Formula	Space group	Case	Functional	Remark	Result	measured
CeCoIn₅	P4/mmm	-	GGA-PBE	-	ΔH_f -0.26 eV per atom	-
1T-zirconium diselenide	P3̄m1	-	r2SCAN0	-	highest Γ-point phonon frequency including LO-TO splitting 275 cm-1	-
pyrite-type PtSb2	Pa-3	-	HSE06+D3	-	V/N 21.5 Å^3/atom	volume = 22.28 Å³/atom (diffraction)
Sm₂Mn₃Sb₄S₁₂	C2/m	-	BLYP	4f moments left out	local spin moment on Mn 4.21 Bohr magnetons	-
tetragonal barium titanate	P4mm	-	r²SCAN	-	V/N 13.1 Å^3/atom	volume = 12.81 Å³/atom (298 K, diffraction)
BiTeI (bismuth telluroiodide)	P3m1	-	B3LYP	it relaxed far from the starting structure; the highest polar mode's	transverse optical phonon frequency at the Γ point 145 cm-1	-
Cs2Ag2TiS4	P42/mcm	on the r2SCAN+rVV10 structure	PBEsol with ACBN0's U's	-	calculated VBM–CBM gap 2.00 eV	band gap = 2.44 eV (optical absorption)
Gd₅Si₃	P6₃/mcm	-	GGA-PBE	-	a 8.587 angstrom; lattice parameter c 6.395 angstrom	a = 8.507 Å (Mn5Si3 type)
GdB6	Pm-3m	-	BLYP	-	V/N 10.2 Å^3/atom	volume = 9.93 Å³/atom (diffraction)
KInSe₂	C2/c	-	r²SCAN	-	a 11.543 angstrom; lattice parameter b 11.546 angstrom; lattice parameter c 15.713 angstrom; crystallographic angle β 100.56 degrees	-
1T-VSe2	P-3m1	-	BEEF-vdW	-	V/N 22.2 Å^3/atom	-
zincblende gallium nitride	-	-	r²SCAN	-	ΔH_f -0.65 eV per atom	GaN (P63mc): formation enthalpy = -160 kJ/mol (298 K, thermochemical tables)
defect chalcopyrite zinc indium telluride	-	-	rVV10	-	calculated VBM–CBM gap 0.61 eV	band gap = 1.4 eV (roughly, a direct gap, at an unstated temperature, by optical absorption)
C15 ScCo₂	-	-	r2SCAN0	-	V/N 15.4 Å^3/atom	volume = 13.63 Å³/atom (diffraction)
KOs₂O₆	Fd3̄m	-	revPBE+D3	-	magnetic moment per atom 0.00 Bohr magnetons per atom	-
rocksalt cerium monosulfide	-	-	GGA-PBEsol	-	bulk modulus K 99 GPa	bulk modulus = 82 GPa